{"formula": "tetragonal SrHfO3", "xc": "DFT (PBEsol)", "density [g/cm³]": 7.725, "mean distance to the nearest neighbour [Å]": 2.174, "lattice constant a [Å]": 5.715, "lattice constant c [Å]": 8.270, "shortest distance from Hf to another atom [Å]": 2.068, "measured": "SrHfO3 (perovskite): density 7.74 g/cm³ (from unit-cell volume)"}
{"formula": "ScInGa2Al2N6", "sg": "Cm", "case": "+1% biaxial strain in the (100) plane", "xc": "HSEsol", "calculated band gap [eV]": 3.13}
{"formula": "lithium chromium titanium oxide (LiCrTiO4)", "sg": "Imma", "case": "+1.6% biaxial strain in the (010) plane", "xc": "rigid-ion Morse (force field)", "volume [Å³/atom]": 10.9}
{"formula": "silver neodymium oxide (AgNdO2)", "sg": "I4_1/amd", "xc": "MACE-MPA-0 (machine-learned potential)", "volume [Å³/atom]": 16.2}
{"formula": "ordered MgS0.75Te0.25", "sg": "P3m1", "xc": "r2SCAN meta-GGA", "lowest optical phonon at the zone centre (negative if imaginary) [cm⁻¹]": 42.11}
{"formula": "Lu2Si2O7", "sg": "C2/m", "xc": "HSE06@PBE", "calculated smallest direct gap [eV]": 6.667, "measured": "optical gap 7.15 eV (10 K, exciton peak in synchrotron VUV luminescence excitation)"}
{"formula": "Nb4W2C3", "sg": "C2/m", "xc": "PET-OMAD-S (machine-learned potential)", "shear modulus (Hill average) [GPa]": 68.82, "Young's modulus (Hill average) [GPa]": 187.5, "Poisson's ratio (Hill average)": 0.362, "longitudinal speed of sound in a polycrystal [km/s]": 5.438, "transverse speed of sound in a polycrystal [km/s]": 2.526, "elastic Debye temperature [K]": 357.8}
{"formula": "Fe-Pd-Pt-Ni compound FePd2PtNi4", "sg": "P4mm", "case": "+0.75% uniaxial strain along [001]", "xc": "r2SCAN meta-GGA", "net moment [μB/atom]": 0.89}
{"formula": "hafnium ruthenium iridium oxide (HfRu2IrO8)", "sg": "C2/m", "case": "+2.4% uniaxial strain along [100], other dimensions held", "xc": "DFT (PBE)", "mean distance to the nearest neighbour [Å]": 2.006, "shortest distance from Ir to its first shell of neighbours [Å]": 2.031, "longest distance from Ir to its first shell of neighbours [Å]": 2.053}
{"formula": "GaBP2", "sg": "P-4m2", "case": "on the lattice of InBP2", "xc": "revPBE", "lowest optical phonon at the zone centre (negative if imaginary) [cm⁻¹]": 168.9}
{"formula": "sodium lanthanum zirconium oxide (NaLaZr2O6)", "sg": "Pmma", "case": "Pmma order with 67% unlike pairs", "xc": "DFT (PBE)", "hole mass (harmonic mean over directions) [m_e]": 1.873, "energy relative to the Imm2 order [meV/atom]": -9.709}
{"formula": "Ti-Ta-Nb-Al compound Ti2TaNbAl12", "sg": "Pmmm", "xc": "SevenNet-l3i5 (machine-learned potential)", "shear modulus (Hill average) [GPa]": 35.51, "Young's modulus (Hill average) [GPa]": 97.20, "Poisson's ratio (Hill average)": 0.369, "longitudinal speed of sound in a polycrystal [km/s]": 6.157, "transverse speed of sound in a polycrystal [km/s]": 2.807, "elastic Debye temperature [K]": 374.1}
{"formula": "bismuth chloride (BiCl3)", "case": "free-standing 2D crystal, -1.2% biaxial strain in its plane", "xc": "DFT (PBE)", "electron affinity [eV]": 3.90}
{"formula": "niobium molybdenum nitride (NbMoN2)", "sg": "P6_3/mmc", "xc": "MACE-MPA-0 (machine-learned potential)", "energy of formation [eV/atom]": -0.70}
{"formula": "strontium calcium titanium oxide (SrCaTi2O6)", "sg": "P4/mmm", "case": "at 2.5 GPa", "xc": "DFT (PBE)", "volume [Å³/atom]": 11.8}
{"formula": "CoCu3", "sg": "P-6m2", "xc": "MACE-MPA-0 (machine-learned potential)", "elastic constant C44 [GPa]": 41.45, "Poisson's ratio (Hill average)": 0.344, "longitudinal speed of sound in a polycrystal [km/s]": 4.875, "transverse speed of sound in a polycrystal [km/s]": 2.374, "elastic Debye temperature [K]": 349.8}
{"formula": "Cs2FI", "sg": "R-3m", "xc": "DFT (PBE)", "density [g/cm³]": 4.083, "mean distance to the nearest neighbour [Å]": 3.351, "lattice constant a [Å]": 4.812, "lattice constant c [Å]": 25.05, "mean distance from the I site to its 6 nearest neighbours [Å]": 3.791}
{"formula": "Li-In-Pb compound Li2InPb", "sg": "Fm-3m", "case": "+3% biaxial strain in the (001) plane, other dimensions held", "xc": "DFT (PBE)", "energy relative to the unstrained cell [meV/atom]": 7.934, "mean in-plane stress, positive in tension [GPa]": 1.608}
{"formula": "C", "sg": "Fd-3m", "xc": "DFT (PBEsol)", "calculated band gap [eV]": 4.03, "measured": "band gap 5.6 eV (diamond)"}
{"formula": "titanium fluoride (TiF3)", "case": "free-standing 2D crystal, -1% biaxial strain in its plane", "xc": "DFT (PBEsol)", "density of states within about 0.2 eV of the Fermi level [states/eV per atom]": 1.058, "spin polarisation near the Fermi level [%]": 100, "largest spin moment on one atom [μB]": 0.802}
{"formula": "BaSO4", "sg": "Cmcm", "xc": "DFT-LDA", "volume [Å³/atom]": 15.9, "measured": "BaSO4 (Pnma): volume 14.45 Å³/atom (diffraction)"}
{"formula": "cubic BaTiO3", "xc": "DFT (PBEsol)", "calculated smallest direct gap [eV]": 1.868, "measured": "band gap 3.41 eV (thermal gap from high-temperature equilibrium conductivity (above 600 C), conductivity minimum vs PO2)"}
{"formula": "In2AlAsSb2", "sg": "Pm", "case": "+1% biaxial strain in the (010) plane", "xc": "DFT (PBE)", "lattice constant a [Å]": 7.858, "lattice constant b [Å]": 4.450, "lattice constant c [Å]": 11.12, "density [g/cm³]": 4.913, "mean distance to the nearest neighbour [Å]": 2.683, "shortest distance from Al to its first shell of neighbours [Å]": 2.602}
{"formula": "NaCl-type SnS", "xc": "RPBE", "energy of formation [eV/atom]": -0.37, "measured": "SnS (Pnma): formation enthalpy -101.8 kJ/mol (298 K)"}